Crystal, Symmetry, System, Theory, Remark, Result, experiment
Li5HCl4, "I4/mmm, No. 139", "+2% uniaxial strain along [110], other dimensions held", r2SCAN, -, calculated band gap 5.24 eV, -
Li3CrO3H3, "R3, No. 146", on the lattice of Li3MoO3H3, PBEsol+DMFT, -, largest local d moment surviving at long times in the paramagnet 0.000 Bohr magnetons; maximum equal-time d-shell moment 1.680 Bohr magnetons, -
C6F4I2, "P2_1/c, No. 14", at 2 GPa, optB88-vdW, -, calculated smallest valence-to-conduction band gap at the same k-point 2.945 eV, -
Fr2KInCl6, "Fm-3m, No. 225", -, PBEsol, -, "median of the energy distribution of optical transitions 9.325 eV; Voigt-Reuss-Hill Poisson ratio ν_VRH 0.314; speed of sound (longitudinal, polycrystalline) 2.682 km/s; speed of sound (shear waves, polycrystal) 1.398 km/s; Debye temperature derived from elastic moduli 145.7 K", -
C6H5FN2, "P-1, No. 2", at 4.5 GPa, HSE06+BSE, -, binding energy of the lowest Q = 0 exciton 1.456 eV; lowest bright exciton energy 3.254 eV; n(589 nm) with excitonic effects 1.995, -
WSSe, "P-3m1, No. 164", -, PET-OMAD-S+D3(BJ) (machine-learned potential), -, energy relative to the ordered P3m1 structure 3.212 meV atom⁻¹, -
C10H8N2S2, "P2_1/c, No. 14", at 4.5 GPa, LDA, -, calculated band gap 2.32 eV, -
ordered Cd0.6Zn0.4Se, "Imm2, No. 44", -, SevenNet-0+D3(BJ) (machine-learned potential), -, K_0 55 GPa, -
TiAgAl3, "P3m1, No. 156", at 5 GPa, WC, -, mean density of states in a window of roughly ±0.2 eV centred on E_F 0.615 states/eV per atom, -
Heusler Ni2CuSn, -, +2% uniaxial strain along [110], SOGGA11, -, volume per atom 14.3 Å³ per atom, unstrained Ni2CuSn (Fm-3m): volume = 13.05 Å³/atom (diffraction)
RuFeP4, "P2/m, No. 10", +2% biaxial strain in the (001) plane, r²SCAN+rVV10, -, volume per atom 14.0 Å³ per atom, -
Rb2Al2Se3S, "Pm, No. 6", -, r2SCAN, -, absorption edge at α = 10 μm⁻¹ 4.421 eV; spectral reflectance at 589 nm 11.12 %; refractive index n (λ = 589 nm) 2.001; Im(ñ) at 589 nm 0.000; refractive index n (λ = 193 nm) 2.507; Im(ñ) at 193 nm 1.364, -
MgCd3Zn2S6, P3m1, on the lattice of MgCd3Zn2Se6, PBEsol, -, avg. NN distance r_NN 2.527 Å; mean S-site bond distance (CN = 4) 2.564 Å, -
Cs2Sn2STe2, "C2/m, No. 12", -, r2SCAN, -, electron effective mass 0.64 mₑ, -
TiRhCoGe, "R3m, No. 160", -1.6% biaxial strain in the (0001) plane, HSE06, -, calculated band gap 1.02 eV, -
NbMoTi6, "P4/mmm, No. 123", -, r2SCAN, -, mean density of states in a window of roughly ±0.2 eV centred on E_F 1.359 states/eV per atom, -
Mn3Ge, P63/mmc, at 16 GPa, r2SCAN, -, calculated band gap 0.00 eV, "Mn3Ge (phase not stated) at ambient pressure: band gap = 0 eV (a metal, no gap)"
antimony(III) oxide (Sb2O3), "P6_3mc, No. 186", at 12 GPa, B1WC, -, absorption edge at α = 10 μm⁻¹ 2.937 eV; spectral reflectance at 589 nm 26.00 %; refractive index n (λ = 589 nm) 3.073; Im(ñ) at 589 nm 0.150; refractive index n (λ = 193 nm) 2.683; Im(ñ) at 193 nm 1.757, "Sb2O3 (valentinite) at ambient pressure: refractive index = 2.35 (at 589 nm, anisotropic crystal)"
lithium ruthenate (Li2RuO3), "Immm, No. 71", -, LDA, -, mean density of states in a window of roughly ±0.4 eV centred on E_F 0.547 states/eV per atom; spin polarization around the Fermi energy -6.88 %; largest local magnetic moment (spin contribution) 0.629 Bohr magnetons, -
FeRh3Ni3, I4mm, -, r2SCAN, -, mean density of states in a window of roughly ±0.2 eV centred on E_F 1.055 states/eV per atom; spin polarization around the Fermi energy -29.80 %; largest local magnetic moment (spin contribution) 3.164 Bohr magnetons, -
Rb2CdGeSe4, I-4, I-4 order with 33% unlike pairs, PBEsol, doubtful: it relaxed to a cell whose proportions differ from the given one's by over 8%, volume per atom 32.5 Å³ per atom, -
Li3NbO4, I-43m, -, SevenNet-0 (machine-learned potential), -, Hill-averaged shear modulus G_H 45.47 GPa; polycrystalline Young's modulus (Hill) 116.8 GPa; elastic tensor component C11 124.6 GPa; elastic tensor component C12 72.93 GPa; elastic tensor component C44 66.42 GPa; Voigt-Reuss-Hill Poisson ratio ν_VRH 0.284, -
C18H8N4O2, C2/m, -, HSE06+D3, -, electron effective mass 1.38 mₑ, -
YPd2Zn3, "P6/mmm, No. 191", -, r²SCAN+rVV10, -, formation enthalpy -0.67 eV atom⁻¹, -